Simulation summary

Within r²SCAN+rVV10, ScTeI7 (space group P3m1) is found to have a formation energy of -0.6 eV atom⁻¹.
cubic Na3PSe4 (space group #217) was studied in r2SCAN, where its formation energy equals -0.9 eV atom⁻¹.
Within r2SCAN, MnFe (space group #166) is found to have a formation energy of 0.1 eV atom⁻¹.
Within r²SCAN+rVV10, Si2O3I2 (space group #37) is found to have a formation energy of -2.0 eV atom⁻¹.
VO (space group #12) was studied in r2SCAN, where its formation energy equals -2.2 eV atom⁻¹. Measurements on VO (Fm-3m) find a formation enthalpy of -418 kJ/mol (298 K).
Rh2RuTe6 (space group #10) was studied in r²SCAN+rVV10, where its formation energy equals -0.4 eV atom⁻¹.
Within r²SCAN0, Ca3La3(BO3)5 (space group #186) is found to have a formation energy of -3.3 eV atom⁻¹.
Within r²SCAN+rVV10, CrTeI (space group #216) is found to have a formation energy of -0.5 eV atom⁻¹.
Within r2SCAN, SrSc3As3 (space group #167) is found to have a formation energy of -1.3 eV atom⁻¹.
Within PBEsol, ZrCoPdIn (space group #216) is found to have a formation energy of -0.5 eV atom⁻¹.
ZnCr2ZrSe6 (space group #74) was studied in r²SCAN+rVV10, where its formation energy equals -1.0 eV atom⁻¹.
AlSnO2 (space group #14) was studied in r²SCAN+rVV10, where its formation energy equals -2.4 eV atom⁻¹.
PbPd2TiO5 (space group #65) was studied in r2SCAN, where its formation energy equals -1.6 eV atom⁻¹.
Cr2IrSe5 (space group #6) was studied in r²SCAN+rVV10, where its formation energy equals -0.6 eV atom⁻¹.
Ag4WO5 (space group #63) was studied in HSE06, where its formation energy equals -0.8 eV atom⁻¹.
La2Te3 (space group #137) was studied in r²SCAN+rVV10, where its formation energy equals -1.8 eV atom⁻¹. Experimentally, La2Te3 (I-43d) has a formation enthalpy of -187.5 kcal/mol (298 K).
Cu3VO5 (space group #12) was studied in r²SCAN+U, where its formation energy equals -1.3 eV atom⁻¹.
Within r²SCAN+rVV10, YBiCoS5 (space group #1) is found to have a formation energy of -1.0 eV atom⁻¹.
Ca6As2S3 (space group #12) was studied in r²SCAN+rVV10, where its formation energy equals -1.9 eV atom⁻¹.
Ge2SiP4 (space group Pnma) was studied in r²SCAN+rVV10, where its formation energy equals -0.1 eV atom⁻¹.
Bi2O2(SO3) (space group #2) was studied in r²SCAN+rVV10, where its formation energy equals -1.4 eV atom⁻¹.
Within r²SCAN+U, K2BaFe6O11 (space group #100) is found to have a formation energy of -1.9 eV atom⁻¹.
Ga5As4P (space group P63/mmc) was studied in r²SCAN+rVV10, where its formation energy equals -0.2 eV atom⁻¹.
Li2Hf2NbN5 (space group #63) (nonmagnetic calculation) was studied in r2SCAN, where its formation energy equals -1.5 eV atom⁻¹.
Within r2SCAN, MgNb2O6 (space group #143) is found to have a formation energy of -2.9 eV atom⁻¹. Measurements on MgNb2O6 (Pbcn) find a formation enthalpy of -2576 kJ/mol (powder, DSC heat of reaction of MgO with Nb2O5).
LiCuS (space group #216) was studied in r²SCAN+rVV10, where its formation energy equals -0.8 eV atom⁻¹.
ZrTaV2Se6 (space group #173) was studied in r²SCAN+rVV10, where its formation energy equals -1.2 eV atom⁻¹.
Within r²SCAN+rVV10, Mg2Sc2Te5 (space group #8) is found to have a formation energy of -1.2 eV atom⁻¹.
MnSnVO6 (space group #13) was studied in r²SCAN+U, where its formation energy equals -2.1 eV atom⁻¹.
Within r2SCAN, TaSi (space group C2/c) is found to have a formation energy of -0.5 eV atom⁻¹.
GaZr2MoN5 (space group #1) (nonmagnetic calculation) was studied in r2SCAN, where its formation energy equals -1.1 eV atom⁻¹.
Within r2SCAN, DyCuGe3 (space group #65) is found to have a formation energy of -0.4 eV atom⁻¹.